{"formula": "ilmenite nickel titanium oxide(112̄0) surface", "sg": "R3̄", "case": "10.0 Å thick layer", "xc": "r2SCAN", "remark": "not the ground state", "electron affinity χ [eV]": 5.00}
{"formula": "rock-salt NaCl(001) surface", "case": "14.0 Å thick layer", "xc": "PBEsol", "electron affinity χ [eV]": 1.66, "lab value": "NaCl (Fm-3m): electron affinity = 0.8 eV (published photoelectric threshold minus luminescence-excitation gap)"}